1. Al2In4P5As (space group P3m1, #156), +1.6% biaxial strain parallel to (0001), zero out-of-plane strain: vdW-DF3-opt2 theoretical electronic band gap 0.54 eV
2. Pd2ScSb (space group Fm-3m, #225): HSE lowest optical phonon frequency at Γ (imaginary shown as negative) 84.27 cm-1
3. Fe3As (space group Pm-3m, #221): optB88-vdW net magnetic moment μ 1.85 μB per atom
4. RbNa2VO4 (space group I-42m): HSE theoretical electronic band gap 5.56 eV
5. Ag2SiTe3 (space group Cm), +6.75% shear strain between [100] and [010]: r²SCAN nearest-neighbor distance averaged over all atoms 2.596 Å, shortest bond length from Te to its first coordination sphere 2.477 Å, d_max from Te to its first coordination shell 3.147 Å
6. Zn3V (space group P63/mmc, #194): r²SCAN density of electronic states g(E) within roughly 0.2 eV on either side of the Fermi level 0.815 states/eV per atom, largest atomic spin magnetic moment 2.041 Bohr magnetons
7. GeSi5 (space group P2/c, #13), (001) biaxial strain, ε = +1%: GFN1-xTB (tight binding) V/N 22.6 Å3/atom
8. Cu3CoTi4 (space group I4mm, #107), (001) biaxial strain, ε = +1.6%: HSE density of electronic states g(E) within roughly 0.2 eV on either side of the Fermi level 0.571 states/eV per atom, strain-induced change in total energy 3.511 meV/atom, ⟨σ∥⟩ (tension positive) 2.373 GPa
9. Co5Rh4 (space group I4/mmm, #139): r²SCAN density of electronic states g(E) within roughly 0.2 eV on either side of the Fermi level 0.953 states/eV per atom, spin polarization near EF -47.30 %, largest atomic spin magnetic moment 2.099 Bohr magnetons
10. SrPbHf2O6 (space group Pmma), Pmma order with 33% unlike pairs: HSE strong optical absorption onset E_onset at 10 μm⁻¹ 5.359 eV, reflectivity R(λ = 589 nm) 13.65 %, refractive index n (λ = 589 nm) 2.172, extinction coefficient at 589 nm 0.000, refractive index n (λ = 193 nm) 3.035, extinction coefficient at 193 nm 1.282
11. Al4Cu2AgIr (space group P3m1, #156), +1.6% uniaxial deformation along [0001], cell otherwise fixed: optB88-vdW density of electronic states g(E) within roughly 0.2 eV on either side of the Fermi level 0.232 states/eV per atom
12. indium fluoride (space group R-3c, #167), -3% biaxial strain parallel to (0001), zero out-of-plane strain: PBE0@PBE theoretical electronic band gap 7.24 eV [measured: unstrained InF3 (R-3c): band gap = 8.2 eV]
13. InIrS4 (space group P2/m, #10): r²SCAN formation energy from the elements -0.52 eV atom⁻¹
14. Pb3Mg4S6Se (space group R3m, #160): HSE theoretical electronic band gap 1.46 eV
15. Bi4AuPd2 (space group R-3m, #166): r²SCAN theoretical electronic band gap 0.00 eV
16. manganese ditelluride (space group C2/m, #12): r2SCAN+rVV10 (remark: doubtful: it includes the strain energy of another functional's geometry) formation energy from the elements -0.40 eV atom⁻¹ [measured: MnTe2 (Pa-3): formation enthalpy = -125 kJ/mol (at 298 K, from electromotive forces at 300–450 K)]